* C2CuMnO6 [#14]: r2SCAN+U (remark: the magnetic order is undecided) maximum magnetic moment on an individual atom 4.27 μB, saturation magnetisation μ_0M_s 0.00 T, energy change from FM to the most stable non-FM ordering -15 meV per magnetic atom
* AsCoCuO5 [#2]: r2SCAN+U+rVV10 maximum magnetic moment on an individual atom 2.92 μB, saturation magnetisation μ_0M_s 0.00 T, energy change from FM to the most stable non-FM ordering -35 meV per magnetic atom
* Mn5O8Zn3 [#166]: r2SCAN+U maximum magnetic moment on an individual atom 4.26 μB, saturation magnetisation μ_0M_s 0.35 T, energy change from FM to the most stable non-FM ordering -46 meV per magnetic atom
* AsLa4O2 [#156]: r2SCAN+rVV10 (remark: the magnetic order is undecided) maximum magnetic moment on an individual atom 0.42 μB, saturation magnetisation μ_0M_s 0.06 T, abs((N_↑ − N_↓)/(N_↑ + N_↓)) at EF 92 %, energy change from FM to the most stable non-FM ordering 1 meV per magnetic atom
* BiO4Ru [#15]: HSEsol maximum magnetic moment on an individual atom 1.45 μB, saturation magnetisation μ_0M_s 0.00 T
* Cu2O6OsTa [#148]: r2SCAN+U maximum magnetic moment on an individual atom 1.19 μB, saturation magnetisation μ_0M_s 0.00 T, abs((N_↑ − N_↓)/(N_↑ + N_↓)) at EF 0.00 %, energy change from FM to the most stable non-FM ordering -103.7 meV per magnetic atom
* Co2H2Mn3O12Si [#10]: r2SCAN+rVV10 maximum magnetic moment on an individual atom 2.36 μB, saturation magnetisation μ_0M_s 0.00 T, energy change from FM to the most stable non-FM ordering -48 meV per magnetic atom
* Ba2CrHg6O24Ru4Sc3 [#148]: r2SCAN+rVV10 maximum magnetic moment on an individual atom 2.35 μB, saturation magnetisation μ_0M_s 0.07 T, energy change from FM to the most stable non-FM ordering -89 meV per magnetic atom
* Ba2Ni2TeIO12 [P312]: r2SCAN+U (remark: the magnetic order is undecided) maximum magnetic moment on an individual atom 1.01 μB, saturation magnetisation μ_0M_s 0.04 T, energy change from FM to the most stable non-FM ordering 0.0 meV per magnetic atom
* MnPtSi [#189]: DFT (r2SCAN) maximum magnetic moment on an individual atom 3.77 μB, saturation magnetisation μ_0M_s 0.00 T, abs((N_↑ − N_↓)/(N_↑ + N_↓)) at EF 0.00 %, energy change from FM to the most stable non-FM ordering -13.2 meV per magnetic atom; vs experiment: MnPtSi (orthorhombic TiNiSi-type, Pnma): saturation moment per atom = 1 μB (in a saturating field, 2 K, pulsed-field magnetisation up to 600 kOe)
* FeReSi [#40]: DFT (r2SCAN) (remark: the magnetic order is undecided) maximum magnetic moment on an individual atom 1.58 μB, saturation magnetisation μ_0M_s 0.42 T, abs((N_↑ − N_↓)/(N_↑ + N_↓)) at EF 3 %, energy change from FM to the most stable non-FM ordering 2 meV per magnetic atom
* Cu2TiO5 [P21/m]: DFT (r2SCAN) maximum magnetic moment on an individual atom 0.67 μB, saturation magnetisation μ_0M_s 0.00 T, energy change from FM to the most stable non-FM ordering -23 meV per magnetic atom
* RuVO5 [P-1]: r2SCAN+rVV10 maximum magnetic moment on an individual atom 1.00 μB, saturation magnetisation μ_0M_s 0.00 T
* CoMoS6Ti [#6]: r2SCAN+rVV10 maximum magnetic moment on an individual atom 1.11 μB, abs((N_↑ − N_↓)/(N_↑ + N_↓)) at EF 53 %
* PtAuO4 [R-3m]: DFT (r2SCAN) (remark: the magnetic order is undecided) maximum magnetic moment on an individual atom 0.30 μB, saturation magnetisation μ_0M_s 0.15 T, abs((N_↑ − N_↓)/(N_↑ + N_↓)) at EF 89 %, energy change from FM to the most stable non-FM ordering -6.6 meV per magnetic atom
* CuFeO5Rh2 [#187]: r2SCAN+U maximum magnetic moment on an individual atom 3.69 μB, energy change from FM to the most stable non-FM ordering -295.5 meV per magnetic atom
* MoNbO6Sr2 [#87]: DFT (r2SCAN) maximum magnetic moment on an individual atom 1.36 μB, saturation magnetisation μ_0M_s 0.00 T, energy change from FM to the most stable non-FM ordering -169 meV per magnetic atom
* BCr3Zn [#139]: DFT (r2SCAN) maximum magnetic moment on an individual atom 2.64 μB, saturation magnetisation μ_0M_s 0.00 T, abs((N_↑ − N_↓)/(N_↑ + N_↓)) at EF 0.00 %
* Cr3LaSn [#11]: DFT (r2SCAN) maximum magnetic moment on an individual atom 2.97 μB, saturation magnetisation μ_0M_s 0.02 T, abs((N_↑ − N_↓)/(N_↑ + N_↓)) at EF 2 %
* Ge6HfMn6 [#191]: DFT (r2SCAN) maximum magnetic moment on an individual atom 2.42 μB, saturation magnetisation μ_0M_s 0.00 T, abs((N_↑ − N_↓)/(N_↑ + N_↓)) at EF 0.00 %, energy change from FM to the most stable non-FM ordering -15 meV per magnetic atom
* Ir2O7Si [#166]: r2SCAN+rVV10 maximum magnetic moment on an individual atom 0.74 μB, saturation magnetisation μ_0M_s 0.00 T, energy change from FM to the most stable non-FM ordering -3 meV per magnetic atom
* IrRu2V [#63]: DFT (r2SCAN) maximum magnetic moment on an individual atom 0.53 μB, saturation magnetisation μ_0M_s 0.08 T, abs((N_↑ − N_↓)/(N_↑ + N_↓)) at EF 8 %, energy change from FM to the most stable non-FM ordering 12 meV per magnetic atom
* InPbS4Ti [#62]: DFT (r2SCAN) (remark: the magnetic order is undecided) maximum magnetic moment on an individual atom 0.71 μB, saturation magnetisation μ_0M_s 0.08 T, abs((N_↑ − N_↓)/(N_↑ + N_↓)) at EF 93 %, energy change from FM to the most stable non-FM ordering 1 meV per magnetic atom
* Cr2RuS5 [#2]: r2SCAN+rVV10 maximum magnetic moment on an individual atom 2.56 μB, energy change from FM to the most stable non-FM ordering -73 meV per magnetic atom